Simulation summary

MoZrC$_2$ in P4/mmm, No. 123 by PET-OMAD-S (machine-learned potential) => volume 11.3 Å³/atom
Ga$_7$NSb$_6$ in R3m, No. 160 by GGA-PBE => density of states within about 0.4 eV of the Fermi level 0.151 states/eV per atom
α-Fe by SCAN => elastic constant C12 170.7 GPa, elastic constant C44 42.15 GPa, largest spin moment on one atom 2.580 μB, Poisson's ratio (Hill average) 0.435, longitudinal speed of sound in a polycrystal 5.077 km/s, transverse speed of sound in a polycrystal 1.720 km/s; vs lab value: C12 141 GPa (α, bcc, single crystal, 298 K), C44 116 GPa (bcc, 250 K), ordered moment 2.175 μB (α, for Fe, 300 K, spin moment), Poisson's ratio 0.28 (α, bcc), longitudinal speed of sound 5950 m/s (293 K), transverse speed of sound 3.23 km/s (polycrystal, 293 K)
In2Ga2NSb3 in R3m by MACE-MPA-0 (machine-learned potential) => elastic constant C44 15.25 GPa
TiCa$_3$O$_5$ in I4/mcm, No. 140 by PBE+U => calculated band gap 3.04 eV
ordered Sn$_{0.25}$Ge$_{0.75}$S in Cmmm, No. 65 by SevenNet-0 (machine-learned potential) => volume 21.4 Å³/atom
HgBa$_2$B$_2$O$_6$ in R-3m, No. 166 by GGA-PBE => lattice constant a 5.513 Å, lattice constant c 18.38 Å, density 6.107 g/cm³, mean distance to the nearest neighbour 1.746 Å, shortest distance from Ba to its first shell of neighbours 2.812 Å, longest distance from Ba to its first shell of neighbours 3.231 Å
ordered Ba$_{0.5}$Sr$_{0.5}$TiO$_3$ in P4mm, No. 99 by HSE => calculated smallest direct gap 3.637 eV; vs lab value: Ba0.5Sr0.5TiO3 (alloy, Pm-3m): smallest direct gap 3.96 eV (film, optical transmittance)
ordered Ge$_{0.5}$Sn$_{0.5}$Si$_2$N$_4$ in P1, No. 1, -2.4% uniaxial strain parallel to [100] by GGA-PBEsol => mean electron effective mass 0.35 m_e
RbBr$_3$ in I4/mmm, No. 139 by PET-MAD-S 1.6 (machine-learned potential) => volume 34.9 Å³/atom
Au$_4$Cr in I4/m, No. 87, treated as non-magnetic by GGA-PBE => volume 16.7 Å³/atom
ordered Ge$_{0.5}$Si$_{0.5}$O$_2$ in C2, No. 5, -0.5% uniaxial strain parallel to [001] by rSCAN (remark: doubtful) => hole mass (harmonic mean over directions) 4.375 m_e